Calculated properties

crystal	space group	case	theory	remark	result	measured
Au3Na2KSbAs	R3m	-	DFT (r2SCAN)	-	lowest optical phonon frequency at Γ (imaginary shown as negative) 32.10 cm^-1	-
MgLuScIn	F-43m	-	DFT-PBEsol	-	formation energy from the elements -0.30 eV atom⁻¹	-
Sn2AgAu2	P3m1	-	LAK	-	average DOS within approximately ±0.2 eV of the Fermi level 0.325 states/eV per atom	-
RbVOCl4	C2	-	DFT (r2SCAN)	-	static εr 6.2	-
YPdRhGe2	I-4m2	-	PET-OMat-S (machine-learned potential)	-	lowest optical phonon frequency at Γ (imaginary shown as negative) 106.8 cm^-1	-
HfNb3Ta2C6	P3m1	-	SCAN	doubtful: it includes the strain energy of another functional's geometry	formation energy from the elements -0.73 eV atom⁻¹	-
Sr2PtAl2Ga	P-6m2	-	BLYP	-	V/N 27.4 A^3/atom	-
Ga3In2Sb5	I-4m2	-	AM05	-	V/N 31.2 A^3/atom	-
Cd6TeSe5	Cm	-	SCAN+rVV10	-	direction-averaged hole mass mh (harmonic mean) 0.236 m0	-
CaCuSb	P63/mmc	on the lattice of CaCuAs	PBEsol+D3	-	average DOS within approximately ±0.2 eV of the Fermi level 0.219 states/eV per atom	-
IrSrNaH6	P3m1	-	PET-MAD-S 1.6 (machine-learned potential)	-	V/N 11.4 A^3/atom	-
In2GeO	I-42d	-	SOGGA	-	formation energy from the elements -0.44 eV atom⁻¹	-
Al5CoTi	P4/mmm	-	hybrid DFT (HSE06)	-	bulk elastic modulus 125 GPa	-
rock-salt CaO	Fm-3m	(111) biaxial strain, ε∥ = +1.6%, ε⊥ = 0	DFT (r2SCAN)	-	mean nearest-neighbor separation 2.423 Å; minimum first-shell coordination distance d_min of O 2.423 Å; maximum first-shell O–neighbour separation r_max 2.423 Å	-
GaAs	P63/mmc	-	PET-OMAD-S (machine-learned potential)	without LO-TO splitting	maximum zone-center phonon frequency (no LO-TO splitting) 175 cm^-1	GaAs (F-43m): highest zone-centre phonon = 267.5 cm⁻¹ (zone-centre TO phonon)
Al2IrRu2Mo	I4mm	-	optPBE-vdW	-	formation energy from the elements -0.57 eV atom⁻¹	-
Zn4SeTe3	P3m1	-	DFT-PBEsol	-	formation energy from the elements -0.44 eV atom⁻¹	-
BiAgFr2Cl6	Fm-3m	-	GAM	-	average electron effective mass 0.41 m0	-
ZrTa	P4/nmm	-	PET-OMAD-S (machine-learned potential)	-	bulk elastic modulus 105 GPa	-
BeZn3Te4	P-43m	+1.5% biaxial strain in the (111) plane, other dimensions held	PBEsol+D3(BJ)	-	lowest optical phonon frequency at Γ (imaginary shown as negative) 54.88 cm^-1; mean clamped-ion dielectric constant 8.618; polarization-averaged long-wavelength refractive index 2.936; extraordinary minus ordinary refractive index -0.019	-
Cu2Ni	P-3m1	uniaxial [11-20] strain of +2.25%	MEAM (force field)	without LO-TO splitting	maximum zone-center phonon frequency (no LO-TO splitting) 240 cm^-1	-
Au6PdMg	I4/mmm	-	DFT (r2SCAN)	-	a-axis lattice constant 4.018 Å; c lattice constant 16.90 Å; ρ_calc 15.97 g/cm^3; mean nearest-neighbor separation 2.843 Å	-
RuAsSe	P21/c	-	DFT (r2SCAN)	-	a-axis lattice constant 6.104 Å; lattice parameter b 6.088 Å; c lattice constant 6.173 Å; ρ_calc 7.989 g/cm^3; mean nearest-neighbor separation 2.448 Å; cell angle beta (conventional cell) 112.5 °	density = 8.11 g/cm³ (arsenopyrite type, 298 K, X-ray density)
Pt3Rh	I4/mmm	-	MACE-MPA-0 (machine-learned potential)	-	V/N 15.3 A^3/atom	-